DFT results

compound & space group & case & functional & remark & result & lab value \\
\hline
ZrTi4N5 (001) surface & Immm & 15.2 Å thick layer & optB88-vdW & doubtful: it includes the strain energy of another functional's geometry & surface energy 3.04 J/m2 & - \\
AuInTe2 & R3m & Sb substituting for Te (next to 3 Au and 1 In), 1 in 14 & PBEsol & - & substitution energy 0.22 eV & - \\
BiGaCS & R3m & sheet, 2 layers & PBE+D4 & doubtful & electron affinity 5.89 eV & - \\
SnGeO4 & Cmmm & - & PBEsol & - & lattice constant a 6.456 Å; lattice constant b 6.560 Å; lattice constant c 3.054 Å; density 6.557 g/cm³; mean distance to the nearest neighbour 1.932 Å; mean distance from Ge to its 6 nearest neighbours 1.927 Å & - \\
marcasite-type RuSb2 & Pnnm & (010) surface, 6.7 Å film & PET-MAD-S 1.6 (machine-learned potential) & - & surface energy 1.20 J/m2 & - \\
FeTi2S4 (001) surface & C2/m & 5.0 Å thick layer & PBEsol & doubtful & work function 5.10 eV & - \\
CsRbH2 & P4/mmm & - & PBEsol & - & volume 28.7 Å³/atom & - \\
VGe2 & P6222 & (0001) surface, 6.6 Å film & PBEsol & - & magnetic moment 0.28 μB/atom & - \\
SnPb2CGe2 & I-4m2 & (100) surface, 6.2 Å film & PBE & doubtful: it includes the strain energy of another functional's geometry & surface energy 0.18 J/m2 & - \\
rhombohedral Bi2Se3 & R-3m & sheet, 1 layer & PBE0@PBE & - & ionization potential 6.62 eV & - \\
In2ScSbSe3Te3 & Imm2 & - & PBEsol & doubtful: the cell and its end members may not have kept one structure & energy of mixing from In2Sb2Se3Te3 and In2Sc2Se3Te3 in the Imm2 structure 19.41 meV/atom & - \\
WMo2ReS8 & - & isolated sheet & PBE & - & work function 4.11 eV & - \\
copper chromium disulfide (CuCrS2) & R3m & (11-20) surface plane, 3.5 Å thick layer & PBEsol & - & largest spin moment on one atom 2.538 μB & - \\
Mg4Zn3O7 & C2/m & - & MACE-MPA-0 (machine-learned potential) & - & shear modulus (Hill average) 88.75 GPa; Young's modulus (Hill average) 225.0 GPa; Poisson's ratio (Hill average) 0.268; longitudinal speed of sound in a polycrystal 7.578 km/s; transverse speed of sound in a polycrystal 4.268 km/s; elastic Debye temperature 659.1 K & - \\
In2Ga2AlAs5 (11-20) surface & R3m & 4.1 Å thick layer & SevenNet-0 (machine-learned potential) & - & surface energy 0.37 J/m2 & - \\
PbSnO2 & P4/nmm & isolated sheet, 3L & r2SCAN+D3(BJ) & doubtful & ionization potential 3.39 eV & - \\
rock salt hafnium nitride & Fm-3m & - & PBE & - & density of states within about 0.4 eV of the Fermi level 0.296 states/eV per atom; shear modulus (Hill average) 157.2 GPa; Young's modulus (Hill average) 395.6 GPa; elastic constant C11 602.7 GPa; elastic constant C12 108.1 GPa; elastic constant C44 115.1 GPa & shear modulus = 141 GPa (isotropic average), Young's modulus = 498 GPa (rock salt, orientation average from single-crystal elastic constants), C11 = 679 GPa (295 K, neutron scattering), C12 = 119 GPa (295 K, neutron scattering), C44 = 150 GPa (rock salt) \\
Ta3Nb3P4N2 & P1 & - & PBEsol & - & energy of mixing from TaNbP2 and TaNbN2 in the C2 structure 267.8 meV/atom & - \\
brookite titanium dioxide (010) surface & - & 13.9 Å thick layer & r²SCAN & - & electron affinity 5.51 eV & TiO2 (phase not stated): electron affinity = 3.9 eV \\
Hf2TaC3 (10-10) surface & P-3m1 & 8.3 Å thick layer & r²SCAN & doubtful: it includes the strain energy of another functional's geometry & surface energy 3.85 J/m2 & - \\
In3GaSe2S2 & P3m1 & neutral vacant Se site (VSe) (site 2 of 2), 32-atom cell, μi = μi(pure element) & PET-OMat-S+D3(BJ) (machine-learned potential) & - & formation energy 2.00 eV & - \\
BaSn5 & P6/mmm & (11-20) surface, 5.3 Å film & r²SCAN & doubtful & density of states within about 0.2 eV of the Fermi level 0.291 states/eV per atom & - \\
HfTiN2 & P4/nmm & - & PBE & - & bulk modulus 257 GPa & - \\
BiSb3Te6 & Pm & sheet, 1 layer & PBE+D3(BJ) & - & mean distance to the nearest neighbour 3.019 Å; height between the outermost atoms 7.480 Å; lattice constant a 4.257 Å; lattice constant b 7.393 Å & - \\